Within PBE, double perovskite strontium magnesium tungstate (space group I4/m, no. 87) is found to have a mean high-frequency relative permittivity of 4.341, a directionally averaged long-wavelength refractive index of 2.083, a refractive index difference n_e − n_o of 0.014 and a lowest Γ-point phonon frequency excluding acoustic modes (imaginary reported as negative) of -27.63 cm^-1. Al2GaN3 (space group P3m1) was studied in revPBE, where its mean high-frequency relative permittivity equals 4.859, its directionally averaged long-wavelength refractive index equals 2.204 and its refractive index difference n_e − n_o equals 0.041. In experiments on Al2GaN3 (alloy, P63mc), the refractive index is 2.176 (film, in the basal plane, prism coupling at 632.8 nm). beta-trisilicon tetranitride (space group P63/m, no. 176) (starting from the P63/m structure) was studied in revPBE+D3(BJ), where its mean high-frequency relative permittivity equals 4.230. When it is measured, the electronic permittivity is 4. zinc-blende boron antimonide was studied in PBEsol, where its mean high-frequency relative permittivity equals 11.32, its directionally averaged long-wavelength refractive index equals 3.365 and its refractive index difference n_e − n_o equals 0.000. Within PBE, Mg4S2SeTe (space group P3m1, no. 156) (-3% (0001) biaxial strain) (remark: doubtful) is found to have a mean high-frequency relative permittivity of 4.719 and a directionally averaged long-wavelength refractive index of 2.172. rutile MgF2 (space group P42/mnm) (+0.8% biaxial strain in the (001) plane) was studied in PBE+D3, where its mean high-frequency relative permittivity equals 2.001. Experiment gives unstrained MgF2 (rutile, P42/mnm) an electronic permittivity of 1.9. Within PBEsol, GaAl2As2Sb (space group Imm2, no. 44) (remark: doubtful) is found to have a mean high-frequency relative permittivity of 11.99. Within PBE, titanium orthosilicate (space group Cmmm, no. 65) (+0.8% (001) biaxial strain) (remark: doubtful) is found to have a mean high-frequency relative permittivity of 5.775. magnesium monosulfide (space group Fm-3m, no. 225) (constrained to the MgSe lattice) was studied in PBE, where its mean high-frequency relative permittivity equals 5.505, its directionally averaged long-wavelength refractive index equals 2.346 and its refractive index difference n_e − n_o equals 0.000. In the lab, unstrained MgS (Fm-3m) shows a refractive index of 2.271 (at 589 nm, 298 K). In the lab, unstrained MgS (rock salt, Fm-3m) shows an electronic permittivity of 5.1. Within PBEsol, gallium monophosphide (space group R-3m, no. 166) (+0.5% (11-20) biaxial strain) (remark: doubtful) is found to have a mean high-frequency relative permittivity of 12.73 and a directionally averaged long-wavelength refractive index of 3.568. Experimentally, unstrained GaP (F-43m) has an electronic permittivity of 9.1 (300 K). Experimentally, unstrained GaP (zincblende, F-43m) has a refractive index of 3.45 (298 K). Within PBEsol, zinc monoselenide (-2.25% (110) biaxial strain) (remark: doubtful) is found to have a mean high-frequency relative permittivity of 7.394 and a directionally averaged long-wavelength refractive index of 2.719. When unstrained ZnSe (F-43m) is measured, the electronic permittivity is 5.7 and the refractive index is 2.4 (mean value). Within LDA, BaSrHfTiO6 (space group Pmm2, no. 25) (-4.5% (001) biaxial strain) is found to have a mean high-frequency relative permittivity of 4.966, a directionally averaged long-wavelength refractive index of 2.228 and a lowest Γ-point phonon frequency excluding acoustic modes (imaginary reported as negative) of 34.02 cm^-1. zinc-blende AlP (space group F-43m) was studied in PBEsol, where its mean high-frequency relative permittivity equals 8.334, its directionally averaged long-wavelength refractive index equals 2.887 and its refractive index difference n_e − n_o equals 0.000. When it is measured, the electronic permittivity is 7.5 (300 K) and the refractive index is 3.03 (near the band gap wavelength). Within PBE+D3(BJ), BeZnSeTe (space group Pmm2) (+2.4% biaxial strain in the (100) plane) (remark: doubtful) is found to have a mean high-frequency relative permittivity of 7.045. Li4PbSe2I2 (space group P4/mmm) was studied in PBE (remark: doubtful), where its mean high-frequency relative permittivity equals 5.705 and its directionally averaged long-wavelength refractive index equals 2.389. CdGeO3 (space group R-3c) (-1% biaxial strain in the (0001) plane) was studied in PBEsol (remark: doubtful), where its mean high-frequency relative permittivity equals 5.087 and its directionally averaged long-wavelength refractive index equals 2.255. Cd3SnSe3Te (space group P3m1, no. 156) was studied in PBEsol (remark: doubtful), where its mean high-frequency relative permittivity equals 9.511 and its directionally averaged long-wavelength refractive index equals 3.084. the scandium gallium aluminum nitride ScGaAlN3 (space group I4mm, no. 107) (-3% (001) biaxial strain) was studied in PBEsol (remark: doubtful), where its mean high-frequency relative permittivity equals 12.66 and its directionally averaged long-wavelength refractive index equals 3.559. Within PBEsol, the scandium indium nitride Sc6InN7 (space group C2/m, no. 12) (remark: doubtful) is found to have a mean high-frequency relative permittivity of 10.67. RbAlO2 (space group Fd-3m) was studied in LDA, where its mean high-frequency relative permittivity equals 2.856. Within PBEsol, tetragonal SrHfO3 (space group I4/mcm) is found to have a mean high-frequency relative permittivity of 4.444, a directionally averaged long-wavelength refractive index of 2.108 and a refractive index difference n_e − n_o of 0.033. Within PBEsol, Ba2PCl (space group R-3m, no. 166) (-1.6% [11-20] uniaxial strain) (remark: doubtful) is found to have a mean high-frequency relative permittivity of 5.941 and a directionally averaged long-wavelength refractive index of 2.437. the strontium hafnium titanium oxide Sr2HfTiO6 (space group Amm2, no. 38) was studied in PBE, where its mean high-frequency relative permittivity equals 4.912 and its directionally averaged long-wavelength refractive index equals 2.216. Within PBEsol, rock-salt lithium bromide is found to have a mean high-frequency relative permittivity of 3.565, a directionally averaged long-wavelength refractive index of 1.888 and a refractive index difference n_e − n_o of 0.000. Measurements on it find an electronic permittivity of 3.17 and a refractive index of 1.784 (cubic, at 589 nm).